DFT results

At the r²SCAN+D3(BJ)-ATM level, ordered Hf0.5Zr0.5GeO4 (space group Cm) shows a calculated band gap of 4.58 eV.

According to HSE06+D3(BJ), ringwoodite (magnesium orthosilicate) has a calculated band gap of 6.62 eV. When Mg2SiO4 (forsterite, Pnma) is measured, the band gap is 7.8 eV.

According to HSE06@PBE, lithium nitrate (LiNO3) (space group R-3c) has a calculated band gap of 5.23 eV.

At the PBE+D3(BJ) level, ordered Al1.5Ga0.5O3 (space group Cm) (biaxial ε∥ = -4.5%, (010) plane) shows a calculated band gap of 4.40 eV. As measured, Al1.5Ga0.5O3 (alloy, R-3c) has a band gap of 7.88 eV (film, XPS energy-loss onset).

According to DFT (LDA), ordered Cd0.5Zn0.5SnO3 (space group R3) (biaxial ε∥ = +0.75%, (10-10) plane) has a calculated band gap of 1.30 eV.

According to RPBE, PbSiGe2 (space group Pmm2) has a calculated band gap of 0.00 eV.

According to B3LYP, diamond cubic silicon (space group Fd-3m) has a calculated band gap of 1.87 eV. In the lab, it shows a band gap of 1.11 eV (300 K).

According to DFT (r2SCAN), intermetallic IrAgCuIn (space group Pmmm) (biaxial ε∥ = -2.25%, (001) plane) has a calculated band gap of 0.00 eV.

At the TPSS level, intermetallic Mn2CoNi (space group P4/mmm) shows a calculated band gap of 0.00 eV.

According to hybrid DFT (HSE06), bismuth telluride (Bi2Te3) (space group R-3m) has a calculated band gap of 0.58 eV. Experiment gives it a band gap of 0.15 eV (0 K).

According to DFT (r2SCAN), ordered SrZr0.5Ti0.5O3 (space group I4/m) has a calculated band gap of 3.17 eV.

At the HSE06+SOC level, ordered Si0.75Ge0.25 (space group P-4m2) shows a calculated band gap of 0.91 eV.

At the GW (G0W0 from PBE) level, TiPtSi (space group F-43m) shows a calculated band gap of 1.33 eV.

At the mBJ level, Mg3HgZn2O6 (space group Cm) shows a calculated band gap of 2.18 eV.

According to HSE06@PBE, the lutetium gallium aluminum oxide LuGaAl2O6 (space group R3) (+2.4% biaxial strain in (10-10), no Poisson relaxation) has a calculated band gap of 5.02 eV.

According to DFT-PBE, the manganese iron boride MnFe3B4 (space group Pm) (+2% biaxial strain in (001), no Poisson relaxation) has a calculated band gap of 0.00 eV.

At the r²SCAN+SOC level, Ti8Mo4CN3 (space group P-3m1) (pressurized to 16 GPa) shows a calculated band gap of 0.00 eV.

According to WC, MgSiP2O8 (space group Amm2) has a calculated band gap of 3.60 eV.

According to DFT-PBEsol, ordered Ga0.5Al0.5N (space group P3m1) (biaxial ε∥ = -0.5%, (0001) plane) has a calculated band gap of 2.84 eV.

At the RPBE level, the titanium tantalum carbide TiTaC2 (space group Imma) shows a calculated band gap of 0.00 eV.

At the PBE0@PBE level, sodium nitrite (NaNO2) (space group Imm2) (-3.6% biaxial strain in (100), no Poisson relaxation) shows a calculated band gap of 5.16 eV. Experiment gives unstrained NaNO2 (Imm2) an optical gap of 3.14 eV (293 K).

At the TASK level, AsSb3Se3Te3 (space group Cm) shows a calculated band gap of 0.23 eV.

According to PBE0@PBE, BaSnO3 (space group Imma) (started as Imma) has a calculated band gap of 3.32 eV. When BaSnO3 (perovskite, Pm-3m) is measured, the band gap is 3.1 eV.

According to HSE06@PBE, ordered LiCl0.5Br0.5 (space group R-3m) (applied [1-100]–[0001] shear of +2.25%) has a calculated band gap of 6.10 eV.

According to GW (G0W0 from PBE), B2 lithium chloride has a calculated band gap of 6.73 eV. When LiCl (Fm-3m) is measured, the band gap is 9.5 eV (approximate, exciton absorption not clearly separated, optical absorption).

At the DFT-PBE level, InSb (space group Pmmn) (-1.5% uniaxial strain along [100]) shows a calculated band gap of 0.00 eV. Measurements on unstrained InSb (zincblende, F-43m) find a band gap of 0.18 eV (298 K).

At the DFT-PBE level, the magnesium zinc sulfide MgZn2S3 (space group P3m1) shows a calculated band gap of 2.25 eV.

At the HSEsol level, a sheet of ordered Sn0.375Ge0.625S0.375Se0.625 shows a calculated band gap of 1.20 eV.

According to DFT-PBE, ScInN2 (space group Pmm2) has a calculated band gap of 1.40 eV.

At the r²SCAN+D3(BJ)-ATM level, ordered In0.5Al0.25Ga0.25P0.75As0.25 (space group Cm) shows a calculated band gap of 1.34 eV.

According to DFT (r2SCAN), Cu3Bi2PS6 (space group P-3m1) has a calculated band gap of 0.00 eV.

At the PBE+D3(BJ) level, W2MoS3Se3 (space group Cm) (biaxial ε∥ = -1.5%, (001) plane) shows a calculated band gap of 0.86 eV.